{"formula": "S1 Se1 Zn2", "sg": "P3m1", "case": "-1% [0001] uniaxial strain", "xc": "GGA-PBEsol", "atomic volume [A^3/atom]": 20.7}
{"formula": "CoAuAl", "sg": "Pm", "case": "at 2.5 GPa", "xc": "EAM (force field)", "atomic volume [A^3/atom]": 15.0}
{"formula": "Al2 P1 Sb1", "sg": "P3m1", "case": "-1.5% [11-20] uniaxial strain", "xc": "r²SCAN", "lattice parameter a [Å]": 4.101, "lattice parameter c [Å]": 6.802, "volumetric mass density [g cm⁻³]": 3.500, "average nearest-neighbor distance ⟨d_NN⟩ [Å]": 2.449, "minimum first-shell coordination distance d_min of Sb [Å]": 2.583, "longest center-to-vertex distance in the Sb coordination polyhedron [Å]": 2.663}
{"formula": "S1 Te4 Zn5", "sg": "R3m", "xc": "PET-OMat-S (machine-learned potential)", "formation energy from the elements [eV per atom]": -0.50}
{"formula": "B12 C2 Ge1", "sg": "Cm", "case": "-1.2% [001] uniaxial strain", "xc": "GGA-PBEsol", "energy relative to the unstrained structure [meV/atom]": 1.810, "uniaxial tensile stress (negative in compression) [GPa]": -5.695}
{"formula": "Pt4GeSi3", "sg": "Pm", "xc": "GGA-PBEsol", "density of states within about 0.2 eV of the Fermi energy [states/eV per atom]": 0.248}
{"formula": "211 MAX phase Zr2AlC", "case": "(0001)-plane biaxial strain: -1%", "xc": "r²SCAN", "atomic volume [A^3/atom]": 17.1}
{"formula": "Br1 Li1", "sg": "P6_3/mmc", "xc": "GGA-PBEsol", "speed of sound (shear waves, polycrystal) [km/s]": 2.186, "θ_D from the mean sound velocity [K]": 267.4, "experiment": "Br1 Li1 (Fm-3m): transverse speed of sound = 2.072 km/s (isotropic speed); Br1 Li1 (rock salt, Fm-3m): Debye temperature = 247.8 K (300 K, from elastic constants, Hill average of room-temperature elastic constants)"}
{"formula": "TiMoN2F4", "sg": "Amm2", "xc": "PET-MAD-S 1.6+D3(BJ) (machine-learned potential)", "formation energy from the elements [eV per atom]": -2.14}
{"formula": "Ag1 Bi1 Cl4", "case": "two-dimensional structure", "xc": "RPBE+D3", "calculated bandgap energy [eV]": 1.77}
{"formula": "H1 I1 Se2 Y2", "sg": "Pmm2", "xc": "PBE+D3(BJ)", "formation energy from the elements [eV per atom]": -1.59}
{"formula": "Mo3 N5 Zr2", "sg": "R-3m", "xc": "MACE-MPA-0 (machine-learned potential)", "formation energy from the elements [eV per atom]": -0.76}
{"formula": "L10 NiFe", "case": "starting from the P4/mmm structure", "xc": "EAM (force field)", "atomic volume [A^3/atom]": 10.3, "experiment": "volume = 11.49 Å³/atom (diffraction)"}
{"formula": "Cd2 O1 Se1", "sg": "R-3m", "xc": "PBE+U", "density of states within about 0.2 eV of the Fermi energy [states/eV per atom]": 0.158, "Fermi-surface average of v_F [10⁵ m/s]": 3.377}
{"formula": "Hg4TeSe2S", "sg": "P-42m", "xc": "Stillinger-Weber (force field)", "atomic volume [A^3/atom]": 28.6}
{"formula": "In4 S2 Se1 Te1", "sg": "P3m1", "xc": "MACE-MPA-0+D3(BJ) (machine-learned potential)", "atomic volume [A^3/atom]": 29.4}
{"formula": "Cd1 O3 Zr1", "sg": "R3c", "case": "-1.5% [1-100] uniaxial strain", "xc": "GGA-PBE", "calculated minimum direct band gap [eV]": 2.691}
{"formula": "Al1 As3 Ga2 In3 P3", "sg": "P31m", "xc": "PET-OMAD-S (machine-learned potential)", "atomic volume [A^3/atom]": 24.1}
{"formula": "Cl1 F2 Na3", "sg": "C2/c", "xc": "GGA-PBE", "remark": "doubtful", "directionally averaged hole effective mass (harmonic mean) [m_0]": 2.666}
{"formula": "Cd3 Mn1 S4", "sg": "Amm2", "xc": "PET-OMat-S (machine-learned potential)", "lowest zone-center optical phonon frequency (negative if imaginary) [cm⁻¹]": 37.68}
{"formula": "Cu1 Zr1", "sg": "P-6m2", "xc": "r²SCAN", "density of states within about 0.2 eV of the Fermi energy [states/eV per atom]": 0.882, "Fermi-surface average of v_F [10⁵ m/s]": 3.552}
{"formula": "Ge1 Pd1 Pt1 Si1", "sg": "Pm", "case": "(001)-plane biaxial strain: +1%", "xc": "GGA-PBEsol", "atomic volume [A^3/atom]": 15.6}
{"formula": "Cu3TaAs2I2", "sg": "Cmm2", "case": "+0.75% biaxial strain in the (010) plane", "xc": "PET-MAD-S 1.6 (machine-learned potential)", "energy relative to the unstrained structure [meV/atom]": 0.569, "avg. in-plane stress (+ = tension) [GPa]": 0.459}
{"formula": "Mo1 S3 Se1 W1", "sg": "Cm", "xc": "PBE+D3(BJ)", "lattice parameter a [Å]": 24.42, "length of lattice vector b [Å]": 3.186, "lattice parameter c [Å]": 5.520, "volumetric mass density [g cm⁻³]": 7.055, "average nearest-neighbor distance ⟨d_NN⟩ [Å]": 2.423, "cell angle beta (conventional cell) [deg]": 94.31}
{"formula": "As1 Br1 Zn2", "sg": "P3m1", "xc": "MACE-MPA-0 (machine-learned potential)", "formation energy from the elements [eV per atom]": -0.42}
{"formula": "La4 O12 Si2 Zr1", "sg": "R-3", "case": "(0001)-plane biaxial strain: -0.8%", "xc": "HSE06@PBE", "calculated minimum direct band gap [eV]": 6.292}
{"formula": "Si8 Sr5 Zr3", "sg": "C2", "xc": "SevenNet-0 (machine-learned potential)", "formation energy from the elements [eV per atom]": -0.46}
{"formula": "Al1 Ga1 In6 N8", "sg": "P3m1", "case": "(0001)-plane biaxial strain: -1.5%", "xc": "DFT-LDA", "lattice parameter a [Å]": 6.707, "lattice parameter c [Å]": 5.585, "volumetric mass density [g cm⁻³]": 6.851, "average nearest-neighbor distance ⟨d_NN⟩ [Å]": 1.980, "minimum first-shell coordination distance d_min of Al [Å]": 1.872, "longest center-to-vertex distance in the Al coordination polyhedron [Å]": 1.892}
{"formula": "Mo1 N1", "sg": "F-43m", "xc": "GGA-PBEsol", "density of states within about 0.2 eV of the Fermi energy [states/eV per atom]": 0.990, "Fermi-surface average of v_F [10⁵ m/s]": 4.063}
{"formula": "Ba2 O6 Ti1 Zr1", "sg": "Fm-3m", "xc": "r²SCAN", "electron effective mass [m_0]": 0.66}
{"formula": "2H-WSe2", "sg": "P6_3/mmc", "case": "+1% [11-20] uniaxial strain", "xc": "DFT-LDA", "lowest zone-center optical phonon frequency (negative if imaginary) [cm⁻¹]": 26.32}
{"formula": "S6 Se2 Sn3 Ti1", "sg": "Cm", "xc": "GGA-PBEsol", "atomic volume [A^3/atom]": 23.1}